Computed values

DFT (LDA) gives CoAuSn8 intermetallic [C222] a density of states within about 0.2 eV of the Fermi level of 0.377 states/eV per atom.

DFT-PBE predicts that sodium telluride [P63/mmc] has a lattice constant a of 5.231 Å, a lattice constant c of 7.174 Å, a density of 3.392 g/cm³, a mean distance to the nearest neighbour of 3.184 Å and a shortest distance from Na to another atom of 3.020 Å. Experiment gives Na2Te (Fm-3m) a density of 2.9 g/cm³.

DFT (LDA) predicts that CaZnSSe [P3m1] has an electron effective mass of 0.19 m_e.

HSE06@PBE predicts that a free-standing 2D crystal of gallium(II) selenide has an ionization potential of 6.32 eV.

RPBE predicts that Ti2P3I3 [Pm] has a calculated band gap of 0.00 eV.

optB86b-vdW predicts that tantalum niobium nitride (TaNb3N4) [P-6m2] (+1.5% uniaxial strain along [0001]) (remark: doubtful) has a density of states within about 0.2 eV of the Fermi level of 0.071 states/eV per atom.

DFT-PBE gives Pb3CdSeTe3 [Pmmm] a volume of 32.7 Å³/atom.

DFT-r2SCAN predicts that Co2Si [P63/mmc] (remark: doubtful: it includes the strain energy of another functional's geometry) has a formation energy of -0.21 eV/atom. Experiment gives Co2Si (Pnma) a formation enthalpy of -117.2 kJ/mol (298 K).

PBE+D3(BJ) predicts that Mo2SSe3 [P-6m2] has a formation energy of -0.76 eV/atom.

PET-OMat-S (machine-learned potential) gives gamma-Nb4N3 [I4/mmm] (+2% biaxial strain in the (100) plane) a volume of 12.6 Å³/atom.

HSE06@PBE gives gallium aluminum phosphide (Ga2AlP3) [P3m1] a calculated smallest direct gap of 2.823 eV.

DFT-PBEsol predicts that niobium molybdenum nitride (Nb5MoN6) [P-6m2] (+0.8% biaxial strain in the (0001) plane) has a strain normal to the (0001) plane of -0.312 %.

SCAN predicts that silver zinc hydride (AgZnH2) [P4/mmm] has a formation energy of 0.50 eV/atom.

DFT-PBEsol predicts that magnesium zinc oxide (Mg3Zn5O8) [P3m1] (-1% biaxial strain in the (11-20) plane) has an electron effective mass of 0.24 m_e.

DFT-PBEsol gives α-Si3N4 [P31c] (-1% biaxial strain in the (10-10) plane) (remark: without LO-TO splitting) a highest zone-center phonon of 1031 cm-1. In the lab, unstrained Si3N4 (P31c) shows a highest zone-centre phonon of 1034 cm⁻¹ (powder, Raman spectroscopy at room temperature).

PW91 predicts that Li3Zn intermetallic [Fm-3m] has a bulk modulus of 24 GPa.